Computed values

Compound; Symmetry; Case; Method; Remark; Result; expt.
MnRuCo2Sn2; P-3m1; -; PET-OMat-S (machine-learned potential); -; "VRH shear modulus G 64.27 GPa; modulus of elasticity (Hill average) 170.1 GPa; elastic tensor component C11 273.6 GPa; elastic tensor component C12 114.4 GPa; elastic tensor component C13 109.0 GPa; elastic tensor component C33 237.6 GPa"; -
monoclinic ordered SrHf0.5Zr0.5O3; #12; -; optB88-vdW; -; electron band mass 0.61 m_e; -
hexagonal LaMoGe3; #194; -; MACE-MPA-0 (machine-learned potential); -; "elastic tensor component C44 44.22 GPa; Poisson's ratio (Hill) 0.303; longitudinal wave speed cL in a polycrystal 4.920 km s⁻¹; speed of sound (shear waves, polycrystal) 2.616 km s⁻¹; θD^el 320.2 K"; -
trigonal ordered AlTe0.25Se0.375S0.375; #156; -; PBE+D3(BJ); -; E_f -0.61 eV atom⁻¹; -
Cr3Si-type Zr3Hg; -; -; LDA (VWN); -; average DOS within approximately ±0.2 eV of the Fermi level 0.736 states/eV per atom; -
tetragonal SmPtNiSi2; #107; -; GGA-PBEsol; -; magnetization M 1.12 Bohr magnetons per atom; -
orthorhombic PdCo2B; #62; -; GGA-PBE; -; magnetization M 0.62 Bohr magnetons per atom; -
orthorhombic sodium tantalate; #62; +2% uniaxial strain along [001]; GGA-PBE; without LO-TO splitting; maximum zone-center phonon frequency (no LO-TO splitting) 911 cm^-1; -
trigonal zirconium ditelluride (ZrTe2); #164; +1.5% biaxial strain in the (0001) plane; PBE+D3(BJ); -; average volume per atom 29.0 Å^3/atom; -
BaSrO2; R-3m; -3.6% biaxial strain in the (11-20) plane, other dimensions held; GGA-PBEsol; -; theoretical Eg^dir 2.154 eV; -
hexagonal Ir2GaSb; #187; +3% shear strain between [11-20] and [1-100]; GGA-PBE; -; "mean nearest-neighbour (NN) spacing 2.631 Å; shortest Sb nearest-neighbour distance 2.674 Å; first-shell Sb bond distance (max.) 2.685 Å"; -
cubic InBSBr4; #216; -; GGA-PBEsol; -; "density 3.889 g/cc; mean nearest-neighbour (NN) spacing 2.528 Å; lattice parameter along the a axis 9.342 Å; Br-site bond distance averaged over the first neighbor shell 1.990 Å"; -
Ba2ZrTiO6; Pmm2; -2% biaxial strain in the (001) plane; GGA-PBEsol; -; electron band mass 0.68 m_e; -
hexagonal Pd6GeSi2; #174; -2.25% uniaxial strain along [0001], other dimensions held; GGA-PBE; -; "average DOS within approximately ±0.2 eV of the Fermi level 0.214 states/eV per atom; strain energy 4.420 meV atom⁻¹; uniaxial normal stress (compression negative) -4.228 GPa"; -
tetragonal HfWO5; #107; -; r2SCAN+rVV10; -; E_f -2.78 eV atom⁻¹; -
anatase hafnium oxide; -; -; SevenNet-0+D3(BJ) (machine-learned potential); -; E_f -3.61 eV atom⁻¹; HfO2 (phase not stated): formation enthalpy = -266 kcal/mol (298 K)
rhombohedral chromium(III) telluride (Cr2Te3); #148; -1% biaxial strain in the (11-20) plane; MACE-MPA-0 (machine-learned potential); -; average volume per atom 25.4 Å^3/atom; unstrained Cr2Te3 (P-31c): volume = 24.27 Å³/atom (diffraction)
Cs2LiInCl6; P4/mmm; +3.6% uniaxial strain along [110]; GGA-PBEsol; -; mean strain normal to the load axis -1.076 %; -
orthorhombic ordered Cd0.8Zn0.2Te; #44; -; r²SCAN; -; electron band mass 0.09 m_e; -
tetragonal FeCoPt2; #119; -; EAM (force field); -; average volume per atom 12.8 Å^3/atom; -
rhombohedral bismuth telluride (Bi2Te3); #166; -; GW (G0W0@PBEsol); -; theoretical Eg^dir 0.470 eV; smallest direct gap = 0.18 eV
orthorhombic ordered Sn0.5Si1.5GeC; #35; -; SCAN; doubtful: it includes the strain energy of another functional's geometry; E_f 0.39 eV atom⁻¹; -
RuMoCN; P63mc; -; LDA; -; average DOS within approximately ±0.2 eV of the Fermi level 0.757 states/eV per atom; -
trigonal ordered Mg0.5Zn0.5S0.75Se0.25; #156; -1.6% biaxial strain in the (0001) plane; GGA-PBEsol; -; "lattice parameter along the a axis 3.881 Å; unit-cell edge length c 13.03 Å; density 3.465 g/cc; mean nearest-neighbour (NN) spacing 2.371 Å; shortest S nearest-neighbour distance 2.310 Å; first-shell S bond distance (max.) 2.452 Å"; -